DFT results

half-Heusler VRuSb (F-43m), (110) surface plane, 8.4 Å thick film by HSE06 → theoretical minimum direct band gap 0.856 eV
monoclinic Sb2SeTe2 (P21/m), freestanding sheet, 3-layer stack by TASK → theoretical minimum direct band gap 0.834 eV [experiment: bulk Sb2SeTe2 (alloy, R-3m): band gap = 0.38 eV (4.2 K, infrared transmission)]
orthorhombic sodium lithium telluride (NaLiTe) (Pnma), (100) surface plane, 11.4 Å thick film by HSE06 → theoretical minimum direct band gap 2.450 eV
monoclinic indium aluminum phosphide (In3Al2P5) (Cm), (010) surface plane, 8.1 Å thick film by vdW-DF3-opt1 → theoretical minimum direct band gap 1.631 eV [experiment: In3Al2P5 (alloy, P63mc): band gap = 2.23 eV (nanostructure, 300 K, photoluminescence)]
Mg2CdZn2Se5 (Imm2) by HSE06 → theoretical minimum direct band gap 2.395 eV
rhombohedral Sb2SSe2 (R-3m), freestanding sheet, layer number N = 1 by HSE06+D3 → theoretical minimum direct band gap 1.198 eV [experiment: Sb2SSe2 (alloy, Pnma): band gap = 1.25 eV (nanostructure, optical absorption)]
BaCdBiF (P4/nmm), (100) surface, 4.6 Å film by HSE06 → theoretical minimum direct band gap 0.808 eV
monoclinic Ga2AlAsSe3 (Cm), (010) surface plane, 5.8 Å thick film by HSE12 (remark: doubtful: the cell's symmetry or starting geometry may have kept it from a lower structure) → theoretical minimum direct band gap 1.637 eV
ZnMoN2 (P63mc), (11-20) surface, 4.3 Å film by HSEsol → theoretical minimum direct band gap 0.907 eV
GaNbO4 (Pnc2), (110) surface, 8.5 Å film by r2SCAN → theoretical minimum direct band gap 3.480 eV
HgBiAs (R3m), (11-20) surface, 10.0 Å film by HSE06 → theoretical minimum direct band gap 0.873 eV
hexagonal rubidium potassium arsenide (Rb2KAs) (P63/mmc), (0001) surface plane, 10.7 Å thick film by HSE06 → theoretical minimum direct band gap 0.653 eV
CsNaPo (P4/nmm) by HSEsol → theoretical minimum direct band gap 2.029 eV, reciprocal of the direction-averaged inverse hole effective mass 0.789 m₀
tetragonal K2SCl4Br2 (I4/m) by HSEsol → theoretical minimum direct band gap 2.906 eV
rhombohedral indium niobium oxide (InNbO3) (R-3) by HSE12 → theoretical minimum direct band gap 1.873 eV
tetragonal K3OBr (P4/mbm), (100) surface plane, 10.9 Å thick film by HSE06 → theoretical minimum direct band gap 1.551 eV
monoclinic AsSeCl (P21/m), freestanding sheet, layer number N = 1 by evGW0@r²SCAN → theoretical minimum direct band gap 2.883 eV
Bi3AsS3 (P21/m), (010) surface, 4.1 Å film by r2SCAN → theoretical minimum direct band gap 1.244 eV
rhombohedral cadmium tin selenide (CdSn3Se4) (R-3m), (10-10) surface plane, 4.8 Å thick film by HSE06 (remark: doubtful: the cells may differ in a second way, such as a distortion that only some of them made, so their differences needn't come from the stated change) → theoretical minimum direct band gap 0.817 eV
tetragonal ScAsS (P4/nmm), (100) surface plane, 7.3 Å thick film by HISS → theoretical minimum direct band gap 1.435 eV
orthorhombic BaAu2SiSe4 (I222), (001) surface plane, 4.1 Å thick film by HSE06 → theoretical minimum direct band gap 2.863 eV
tetragonal argentic fluoride (I4/mcm), (100) surface plane, 8.3 Å thick film by r2SCAN → theoretical minimum direct band gap 0.361 eV [experiment: bulk AgF2 (alpha-AgF2, Pbca): band gap = 2.2 eV (ceramic, spectroscopic ellipsometry)]
cadmium tin antimonide (CdSnSb2), (110) surface slab, roughly 14 Å in thickness, outermost Sb sites occupied by As by HSEsol → theoretical minimum direct band gap 0.948 eV
orthorhombic ZnSi2O5 (Cmcm), (001) surface plane, 9.7 Å thick film by PBEsol → theoretical minimum direct band gap 3.015 eV
P2S3 (Pmn21) by r²SCAN+D3(BJ) → theoretical minimum direct band gap 2.613 eV
orthorhombic In3PAs2 (Imm2), (100) surface plane, 4.3 Å thick film by HSE06 → theoretical minimum direct band gap 2.384 eV [experiment: bulk In3PAs2 (alloy, F-43m): band gap = 0.7 eV (0 K, transmission edge and photoluminescence)]
Tl5F3Br2 (C2/m), (010) surface, 6.4 Å film by HSE06 → theoretical minimum direct band gap 3.197 eV
trigonal WTi2SiC4 (P3m1), (11-20) surface plane, 4.8 Å thick film by HSE06 → theoretical minimum direct band gap 0.704 eV
diindium pentatelluride(II) by HSE12 → theoretical minimum direct band gap 1.478 eV
AgCdGaTe3 (Cm), (010) surface, 4.4 Å film by WC → theoretical minimum direct band gap 1.945 eV
monoclinic SrSbO2Cl (P21/m) by HSEsol → theoretical minimum direct band gap 4.622 eV
orthorhombic cesium sodium fluoride (CsNa2F3) (Immm), (010) surface plane, 4.6 Å thick film by SOGGA → theoretical minimum direct band gap 5.199 eV